Simulation summary

Q: What does PBEsol give for tetragonal rubidium potassium zinc fluoride (RbKZn2F6) in P4/mmm, tetragonal?
A: The density is 4.519 g/cm³, the mean distance to the nearest neighbour is 2.202 Å, the lattice constant a is 4.079 Å, the lattice constant c is 8.156 Å and the mean distance from the Zn site to its 6 nearest neighbours is 2.039 Å.

Q: What does rev-vdW-DF2 give for monoclinic SnCd3Se3Te in Pm, monoclinic (with the lattice vectors of SnGe3Se3Te)?
A: The mean distance to the nearest neighbour is 2.757 Å and the mean distance from the Cd site to its 3 nearest neighbours is 2.752 Å.

Q: What does PBEsol give for trigonal gallium aluminum arsenide (GaAlAs2) in P3m1, trigonal?
A: The electron effective mass is 0.07 electron masses.

Task: estimate the PBE+D3(BJ)+SOC result for trigonal Se in P3121, trigonal.
Answer: volume 25.0 Å³ per atom
As measured, Se (P3121) has a volume of 27.10 Å³/atom (diffraction).

Task: estimate the SevenNet-l3i5 (machine-learned potential) result for a nanosheet of TiSTe (-2% in-plane biaxial strain) (remark: without LO-TO splitting).
Answer: highest zone-center phonon 322 cm⁻¹

Q: What does LDA+U give for cubic RbZnF3?
A: The lowest optical phonon at the zone centre (negative if imaginary) is 135.6 cm⁻¹, the mean electronic relative permittivity is 2.541, the long-wavelength refractive index (mean over directions) is 1.594 and the birefringence (extraordinary less ordinary index) is 0.000.
Measurements on it find a refractive index of 1.508 (powder, at 589 nm, grain immersion).

Q: What does GFN1-xTB (tight binding) give for cubic nickel silicide (NiSi2) in Fm-3m, cubic (under 8 GPa pressure)?
A: The volume is 14.0 Å³ per atom.
When NiSi2 (Fm-3m) at ambient pressure is measured, the volume is 13.17 Å³/atom (diffraction).

Task: estimate the optB88-vdW result for rhombohedral lithium aluminum sulfide (LiAlS2) in R-3m, rhombohedral.
Answer: bulk modulus 64 GPa